Compound, Space group, Method, Remark, Maximum zone-center phonon frequency (no LO-TO splitting) [1/cm], experiment
Rb2ScSi4O10F, "I4/m, No. 87", r2SCAN, without LO-TO splitting, 1143, -
CaV2O(PO4)2, Pnma, r²SCAN+U, without LO-TO splitting, 1227, -
CdAl4P4Se, "R3m, No. 160", r2SCAN, without LO-TO splitting, 461, -
thallium(I) trithiocarbonate (Tl2CS3), "C2/c, No. 15", r²SCAN+rVV10, without LO-TO splitting, 916, -
Ba2GeTe2F2, "P-4m2, No. 115", r²SCAN+rVV10, without LO-TO splitting, 253, -
Ba2ZnP2, Ibam, r²SCAN+rVV10, without LO-TO splitting, 277, -
KHgF3, "Pm-3m, No. 221", r2SCAN, has imaginary modes; without LO-TO splitting, 403, -
tetragonal NH4I, -, r²SCAN+rVV10, without LO-TO splitting, 3255, -
Ti2Pd3, "Cmcm, No. 63", r2SCAN, without LO-TO splitting, 269, -
K2NaAlP2, "Ibam, No. 72", r²SCAN+rVV10, without LO-TO splitting, 383, -
Ca5CuO6, "C2/m, No. 12", r2SCAN, without LO-TO splitting, 498, -
B2 cesium chloride, -, r²SCAN+rVV10, without LO-TO splitting, 107, "CsCl (Pm-3m): highest zone-centre phonon 101 cm⁻¹ (film, far-infrared transmission)"
Ca5VO6, "C2/m, No. 12", r²SCAN+U, without LO-TO splitting, 493, -
BaPaO3, Pm-3m, PBEsol+U, has imaginary modes; without LO-TO splitting, 485, -
CuCd2(PO4)2, "P-1, No. 2", r2SCAN, without LO-TO splitting, 1067, -
CaYCuTeS2, "Cmcm, No. 63", r2SCAN, without LO-TO splitting, 293, -